ordered SnS0.5Te0.5 (Pmn2_1); HSE; calculated band gap: 0.8 eV
CsKCdO2 (C2/m); GGA-PBEsol; bulk modulus: 35 GPa
Sr2CdTeO6 (Fm-3m); HSE; volume: 14 Å³ per atom
Pb6S5 (C2/m); PET-OMAD-S (machine-learned potential); volume: 27 Å³ per atom
LiIn2SbTe2 (I-4m2); r²SCAN; volume: 34 Å³ per atom
Sn7S2Se2Te3 (C2/m); GGA-PBEsol; volume: 27 Å³ per atom
CaRu2GeAs (I4mm), under biaxial strain of +0.5% in the (100) plane; HSE; lowest optical phonon at the zone centre (negative if imaginary): 148.7 cm⁻¹
CdZn2SeTe2 (P3m1); r²SCAN; density: 5.568 g/cm³; mean distance to the nearest neighbour: 2.619 Å; lattice constant a: 4.314 Å; lattice constant c: 10.68 Å; mean distance from the Cd site to its 4 nearest neighbours: 2.736 Å
CuPtF6 (R-3), uniaxial ε_[0001] = +2%, ε⊥ = 0; HSE; largest spin moment on one atom: 0.874 μB
CaF2 (Fm-3m), -0.75% strain applied along the [110] axis; GGA-PBEsol (remark: without LO-TO splitting); top optical phonon: 322 cm⁻¹ [experimental value: unstrained CaF2 (fluorite, Fm-3m): highest zone-centre phonon 320 cm⁻¹ (Raman spectroscopy)]
CaMg2Bi2 (P-3m1), -0.75% biaxial strain in the (0001) plane; PET-OMAD-S (machine-learned potential); mean lattice thermal conductivity at 300 K: 3.684 W/(m K); lattice thermal conductivity across the c axis at 300 K: 3.635 W/(m K); lattice thermal conductivity along the c axis at 300 K: 3.781 W/(m K); mean lattice thermal conductivity at 300 K with a single isotope of each element: 3.697 W/(m K) [experimental value: unstrained CaMg2Bi2 (P-3m1): thermal conductivity 2.91 W/(m K) (polycrystal, 295 K, less the electrons' part, measured total less Wiedemann-Franz electronic part); unstrained CaMg2Bi2 (P-3m1): thermal conductivity 2.9 W/(m K) (polycrystal, 302 K, less the electrons' part)]
layered LiCoO2 (R-3m), +1.2% strain applied along the [1-100] axis; PET-MAD-S 1.6+D3(BJ) (machine-learned potential); mean lattice thermal conductivity at 300 K: 26.00 W/(m K); lattice thermal conductivity across the c axis at 300 K: 35.30 W/(m K); lattice thermal conductivity along the c axis at 300 K: 7.407 W/(m K); mean lattice thermal conductivity at 300 K with a single isotope of each element: 26.51 W/(m K) [experimental value: unstrained LiCoO2 (R-3m): thermal conductivity 4 W/(m K) (polycrystal, 280 K, steady-state)]